When chalcopyrite CuAlS2 in I-42d is calculated with PBE+D3, the volume is 18 Å³/atom. In experiments on CuAlS2 (I-42d), the volume is 18.38 Å³/atom (diffraction).